We ran r2SCAN+D4 on ICl3 (P-1) (at 6 GPa) and found that its volume is 23.8 A^3/atom. Experimentally, ICl3 (P-1) at ambient pressure has a volume of 29.24 Å³/atom (123 K, diffraction).
We ran HSE06 hybrid DFT on In₃GaAl₂N₆ (indium gallium aluminum nitride) (No. 156) and found that its E_f is -0.44 eV/atom.
When Ti4Mo3Ir (Pmmm) is calculated with GGA-PBEsol, the bulk modulus B is 204 GPa.
When intermetallic AuCu₂Sn (No. 38) is calculated with GGA-PBEsol, the DOS near E_F (about ±0.2 eV) is 0.261 states/eV per atom, the modulus of rigidity (Hill average) is 23.49 GPa, the aggregate Young's modulus Y (VRH) is 66.15 GPa, the Poisson's ratio (Voigt–Reuss–Hill average) is 0.408, the longitudinal sound velocity v_l (polycrystalline) is 3.588 km s⁻¹ and the transverse sound velocity v_t of the polycrystalline aggregate is 1.414 km s⁻¹.
When Ba₄Y₃BiO₁₀ (barium yttrium bismuth oxide) (No. 1) is calculated with GGA-PBEsol (remark: without LO-TO splitting), the highest optical phonon frequency at Γ is 627 cm⁻¹.
We ran HSE06 hybrid DFT on ZnMg₅S₂Te₄ (No. 156) (under biaxial strain of +1.2% in the (0001) plane) and found that its strain along the (0001) plane normal is -0.832 %.
We ran vdW-DF2 on intermetallic IrNi (No. 221) and found that its volume is 13.8 A^3/atom.
When Sr₄PbSe₅ (strontium lead selenide) (No. 87) is calculated with r2SCAN meta-GGA, the directionally averaged hole effective mass (harmonic mean) is 0.408 m_0.